Simulation summary

PBE0@PBE gives a sheet of BN [P-6m2] (5 layers) a computed E_gap of 6.4 eV. Measurements on BN (P-6m2) find an optical gap of 6.15 eV (nanostructure, 1 layer, 4 K, deep-UV reflectance contrast).
DFT (LDA) predicts that the (11-20) face of rhombohedral ZnGaInO4 [R3m] (d_slab = 4.9 Å) (remark: doubtful: the cells may differ in a second way, such as a distortion that only some of them made, so their differences needn't come from the stated change) has a computed E_gap of 1.1 eV. Measurements on bulk ZnGaInO4 (R-3m) find a band gap of 3.5 eV (single crystal).
HSE06@PBE predicts that Li2TaNbO6 [R-3] has a computed E_gap of 4.7 eV.
DFT-HSE06 gives monoclinic ordered Zr0.25Hf0.25Ti0.5O2 [Pm] a computed E_gap of 5.1 eV.
WC predicts that hexagonal Bi4AgCoHf12 [P-62m] has a computed E_gap of 0.0 eV.
DFT-PBEsol gives the (11-20) surface of LaYO3 [P-3m1] (3.8 Å film) a computed E_gap of 2.9 eV.
HSE06@PBE gives the (0001) face of rhombohedral In2O3 (d_slab = 4.8 Å) a computed E_gap of 2.7 eV. Experiment gives bulk In2O3 (corundum (α), R-3c) an optical gap of 3.7 eV.
HSE06@PBE predicts that the (11-20) surface of CdZnSe2 [R3m] (4.1 Å film) has a computed E_gap of 3.0 eV. In experiments on bulk CdZnSe2 (alloy, F-43m), the band gap is 2.1 eV (experimental value quoted from Adachi's 2009 compilation).
DFT-PBE gives the (001) face of scheelite NbLaO4 (d_slab = 5.9 Å) a computed E_gap of 4.2 eV. In the lab, bulk NbLaO4 (monoclinic fergusonite, C2/c) shows a band gap of 4.35 eV (powder, UV-vis diffuse reflectance).
DFT-PBE predicts that orthorhombic Zn2SiO4 [Pbam] has a computed E_gap of 2.4 eV. As measured, Zn2SiO4 (willemite, R-3) has a band gap of 5.4 eV.
PBE+D3(BJ) predicts that bismuthinite (Bi2S3) [Pnma] has a computed E_gap of 1.2 eV. Experimentally, it has a band gap of 1.3 eV (orthorhombic).
HSE06@PBE gives MgZn2Al2Si3N8 [Pm] a computed E_gap of 3.6 eV.
HSE06@PBE predicts that monoclinic ordered AlP0.25Sb0.25As0.5 [Cm] has a computed E_gap of 1.6 eV.
HSE06@PBE predicts that triclinic ordered LiAl0.75Ga0.25O2 [P1] has a computed E_gap of 6.4 eV.
DFT-PBEsol gives the (10-10) face of trigonal W2Ta [P-3m1] (d_slab = 11.8 Å) a computed E_gap of 0.0 eV.
DFT-PBE gives monoclinic ordered Ba0.5Ca0.5Al3.5Ga0.5 [P2] a computed E_gap of 0.0 eV.
DFT-PBE gives the (001) surface of Mg3Ru2 [P4132] (5.2 Å film) a computed E_gap of 0.0 eV.
HSE06@PBE predicts that the (110) surface of stishovite (SiO2) [P42/mnm] (15.0 Å film) has a computed E_gap of 5.8 eV. Experimentally, bulk SiO2 (P42/mnm) has an optical gap of 8.75 eV (single crystal, 290 K, optical absorption threshold).
DFT-PBEsol gives monoclinic Zn3Si2GeN6 [C2/m] a computed E_gap of 1.5 eV.
PBE+D3(BJ) predicts that the (11-20) face of rhombohedral BiNaS2 [R-3m] (d_slab = 8.0 Å) has a computed E_gap of 1.8 eV. When BiNaS2 (alloy, Fm-3m) is measured, the band gap is 1.4 eV (nanostructure, optical absorption).
DFT-r2SCAN gives tetragonal Sn2GaAu2Sb [P-4m2] a computed E_gap of 0.0 eV.
SCAN gives a thin (001)-oriented layer of GeO2 (approximately 7 Å thick, with Hf on the outermost Ge sites) a computed E_gap of 1.9 eV.
DFT-PBE gives the (10-10) face of GaN (d_slab = 8.4 Å) a computed E_gap of 1.5 eV. When bulk GaN (2H, P63mc) is measured, the band gap is 3.4 eV.
HSE06@PBE predicts that the (010) face of monoclinic AuRbBr3 [C2/m] (d_slab = 11.2 Å) has a computed E_gap of 1.6 eV.
DFT-PBE predicts that the (010) face of monoclinic SnSi3CGe3 [Cm] (d_slab = 5.7 Å) has a computed E_gap of 0.0 eV.
HSE06@PBE predicts that the (100) face of tetragonal ordered MgSn0.5Si0.5N2 [I-4] (d_slab = 11.8 Å) has a computed E_gap of 0.6 eV.
HSE06@PBE gives a freestanding sheet of hexagonal Sb2Ge3O9 [P6_3/m] (2-layer-thick film) a computed E_gap of 4.8 eV.
DFT (LDA) predicts that the (11-20) face of trigonal B4N3P [P3m1] (d_slab = 4.0 Å) has a computed E_gap of 0.2 eV.
DFT-r2SCAN predicts that a thin (110)-oriented layer of LaSe (approximately 8 Å thick, with Pb on the outermost La sites) has a computed E_gap of 0.0 eV.
DFT-PBEsol predicts that a freestanding sheet of GaAl5Te3Se3 has a computed E_gap of 1.9 eV.
DFT (LDA) predicts that the (101) surface of Cu2GeSe4 [I-42m] (4.8 Å film) has a computed E_gap of 0.0 eV.
DFT-r2SCAN predicts that InGaAl2P2N2 [Pm] has a computed E_gap of 0.0 eV.